DFT results

formula & symmetry & system & method & remark & result & experiment \\
\hline
rock salt ScAs & Fm$\bar{3}$m, cubic & (001) slab, 8.1 Å thick film & HSE06 & - & DOS within ~0.2 eV of E$_F$ 0.051 states/eV per atom & - \\
Au2Cu2SnBi & I4mm & (100) surface, 4.2 Å film & r²SCAN & doubtful & DOS within ~0.2 eV of E$_F$ 0.276 states/eV per atom & - \\
InZrTe & I4/mmm, tetragonal & (100) slab, 6.0 Å thick film & GAM & doubtful & DOS within ~0.2 eV of E$_F$ 0.860 states/eV per atom & - \\
Rh$_4$Mo & I4/m, tetragonal & (110) slab, 8.5 Å thick film & HSE12 & - & DOS within ~0.2 eV of E$_F$ 0.668 states/eV per atom & - \\
PdV$_5$ & C2/m, monoclinic & (010) slab, 9.1 Å thick film & PBEsol & - & DOS within ~0.2 eV of E$_F$ 1.285 states/eV per atom & - \\
Pt3Te2 & R32 & - & LDA & - & DOS within ~0.2 eV of E$_F$ 0.324 states/eV per atom & - \\
Ti$_2$HfN$_2$ & Immm, orthorhombic & (010) slab, 4.1 Å thick film & HSE12s+SOC & - & DOS within ~0.2 eV of E$_F$ 0.543 states/eV per atom & - \\
Cr$_5$Mo$_4$ & I4/mmm, tetragonal & (110) slab, 6.3 Å thick film & LDA & - & DOS within ~0.2 eV of E$_F$ 1.152 states/eV per atom & - \\
Hf$_6$CN$_5$ & C2/m, monoclinic & (100) slab, 13.5 Å thick film & r²SCAN & - & DOS within ~0.2 eV of E$_F$ 0.259 states/eV per atom & - \\
SnAlS$_2$ & I4/mcm, tetragonal & (100) slab, 15.6 Å thick film & optB86b-vdW & - & DOS within ~0.2 eV of E$_F$ 0.159 states/eV per atom & - \\
SnPtMg$_2$ & P4/mmm, tetragonal & (110) slab, 8.9 Å thick film & PBEsol & doubtful & DOS within ~0.2 eV of E$_F$ 0.440 states/eV per atom & - \\
DyCu2Si2 & I4/mmm & - & PBEsol+SOC & - & DOS within ~0.2 eV of E$_F$ 1.560 states/eV per atom; max. atomic spin moment m$_s$ 4.570 Bohr magnetons; maximum absolute local orbital moment 3.087 Bohr magnetons & ordered moment 8.2 μB (for Dy, neutron powder diffraction) \\
Sn$_6$Cu$_3$Co & P2$_1$/c, monoclinic & (001) slab, 9.1 Å thick film & PBEsol & - & DOS within ~0.2 eV of E$_F$ 0.436 states/eV per atom & - \\
ScHfRuCo & P4mm & (110) surface, 8.9 Å film & HSE06 & - & DOS within ~0.2 eV of E$_F$ 0.392 states/eV per atom; spin polarisation in the vicinity of the Fermi level -17.67 %; max. atomic spin moment m$_s$ 1.612 Bohr magnetons & - \\
Al$_2$Ru$_3$W & - & (110) surface slab, slab thickness ca. 8 Å, Miller indices {110} in the underlying cubic lattice, Cu substitution at the outermost Al positions & HSE06 & - & DOS within ~0.2 eV of E$_F$ 0.597 states/eV per atom & - \\
CuY$_2$Mg$_2$ & Ibam, orthorhombic & - & r2SCAN-L & - & DOS within ~0.2 eV of E$_F$ 0.784 states/eV per atom & - \\
FeY$_2$C$_2$ & C2/m, monoclinic & (001) slab, 5.6 Å thick film & HSE12s & - & DOS within ~0.2 eV of E$_F$ 0.433 states/eV per atom; spin polarisation in the vicinity of the Fermi level 49.47 %; max. atomic spin moment m$_s$ 2.562 Bohr magnetons & - \\
Mg$_5$Sb & Cmmm, orthorhombic & (100) slab, 8.9 Å thick film & PBEsol+D3(BJ) & doubtful: the k-mesh, or the interpolation on it, may be too coarse & DOS within ~0.2 eV of E$_F$ 0.432 states/eV per atom & - \\
YRh2B2C & - & (100) film, about 8 Å thick, with Cu for the outermost Rh & r²SCAN & - & DOS within ~0.2 eV of E$_F$ 0.380 states/eV per atom; spin polarisation in the vicinity of the Fermi level 24.49 %; max. atomic spin moment m$_s$ 0.161 Bohr magnetons & - \\
Mo$_4$Sc$_3$ & I4/mmm, tetragonal & (100) slab, 4.8 Å thick film & BEEF-vdW & - & DOS within ~0.2 eV of E$_F$ 1.604 states/eV per atom & - \\
NiTaB & Cmcm, orthorhombic & (001) slab, 6.1 Å thick film & SG4 & doubtful & DOS within ~0.2 eV of E$_F$ 0.767 states/eV per atom & - \\
Au$_2$Nb & P6/mmm, hexagonal & (11$\bar{2}$0) slab, 6.9 Å thick film & rev-vdW-DF2 & - & DOS within ~0.2 eV of E$_F$ 1.026 states/eV per atom & - \\
TaAs2 & - & (101) film, about 10 Å thick, with Ge for the outermost As & HSE06 & - & DOS within ~0.2 eV of E$_F$ 0.323 states/eV per atom & - \\
InAg$_2$Ca & P6$_3$/mmc, hexagonal & (10$\bar{1}$0) slab, 4.1 Å thick film & HSE06 & doubtful & DOS within ~0.2 eV of E$_F$ 0.364 states/eV per atom & - \\